orthorhombic Al<sub>2</sub>MgO<sub>4</sub> [Imma]; r2SCAN meta-GGA (remark: without LO-TO splitting); highest Γ-point phonon frequency: 773 1/cm [lab value: Al2MgO4 (cubic spinel, Fd-3m): highest zone-centre phonon = 768 cm⁻¹ (single crystal, confocal Raman)]